TaNb3N4 (P3m1), at 6 GPa by DFT (LDA) → change in volume -1.670 %
orthorhombic Ta2LiRbO6 (#25) by MACE-MPA-0 (machine-learned potential) → formation energy -2.8 eV/atom
monoclinic VTa3O10 (#6), at 20 GPa by DFT-PBEsol → calculated smallest direct gap 1.908 eV
tetragonal ZnHgSiS4 (#82), on the lattice of HgZnSiSe4 by DFT-PBE → mean distance to the nearest neighbour 2.292 Å, mean distance from the S site to its 3 nearest neighbours 2.441 Å
tetragonal PtNiPdFe (#123), +2.4% biaxial strain in the (001) plane, other dimensions held by DFT-PBEsol → density of states within about 0.2 eV of the Fermi level 0.944 states/eV per atom, spin polarisation near the Fermi level -57.72 %, largest spin moment on one atom 3.145 μB, mean in-plane stress, positive in tension 10.51 GPa
cubic IrRu2Nb (#225) by PW91 → density of states within about 0.2 eV of the Fermi level 2.066 states/eV per atom, mean Fermi velocity 2.302 10⁵ m/s
cubic Mo2NbNi (#225) by DFT-PBE → Poisson's ratio (Hill average) 0.406
monoclinic NiPtSi (#6) by MACE-MPA-0 (machine-learned potential) → shear modulus (Hill average) 50.55 GPa, Young's modulus (Hill average) 138.9 GPa, Poisson's ratio (Hill average) 0.374, longitudinal speed of sound in a polycrystal 4.597 km/s, transverse speed of sound in a polycrystal 2.062 km/s, elastic Debye temperature 293.6 K
rock salt SrS (#225) by DFT-r2SCAN → volume 28 Å³/atom; vs experiment: volume = 27.27 Å³/atom (diffraction)
cubic AgK3O2 (#224), at 4 GPa by DFT-r2SCAN → lattice constant a 6.024 Å, density 3.907 g/cm³, mean distance to the nearest neighbour 2.608 Å, mean distance from the Ag site to its 4 nearest neighbours 2.608 Å; vs experiment: AgK3O2 (P212121) at ambient pressure: density = 3.45 g/cm³ (single crystal)
rhombohedral Sn3GeSi (#160) by GFN1-xTB (tight binding) → lowest optical phonon at the zone centre (negative if imaginary) 21.06 cm⁻¹
tetragonal TiWO4 (#119), -2% biaxial strain in the (001) plane by PBEsol+U → calculated band gap 0.0 eV
simple cubic Sn by DFT-r2SCAN → volume 29 Å³/atom; vs experiment: Sn (I41/amd): volume = 27.05 Å³/atom (diffraction)
rhombohedral Mo3Nb (#166) by DFT-PBE → density of states within about 0.2 eV of the Fermi level 0.507 states/eV per atom, mean Fermi velocity 7.230 10⁵ m/s
BiPd (P63/mmc) by MACE-MPA-0 (machine-learned potential) → energy relative to the Cmc21 structure -9.11 meV/atom
trigonal Mo2W2S3Se5 (#156), -1% biaxial strain in the (0001) plane by GFN1-xTB (tight binding) → volume 18 Å³/atom
rhombohedral YScO3 (#161) by DFT-PBEsol → volume 13 Å³/atom
monoclinic AgNiSe2S2 (#10) by DFT-PBE → volume 19 Å³/atom
fluorite-type Sn2Pt by DFT-PBE → bulk modulus 92 GPa
orthorhombic NiFe4 (#69), +2% biaxial strain in the (001) plane by MACE-MPA-0 (machine-learned potential) → volume 12 Å³/atom
monoclinic Mo4S7Se (#6), -1.5% biaxial strain in the (001) plane by PBE+D3(BJ) → energy relative to the unstrained cell 6.980 meV/atom, mean in-plane stress, positive in tension -4.231 GPa
orthorhombic TiZrCa2O6 (#38) by rSCAN → mean electron effective mass 0.86 m_e
hexagonal WSiC2 (#186), -1.5% biaxial strain in the (0001) plane by PET-OMat-S (machine-learned potential) → volume 11 Å³/atom
tetragonal Ge5SiN8 (#82), +1% biaxial strain in the (001) plane by LAK → mean electron effective mass 0.28 m_e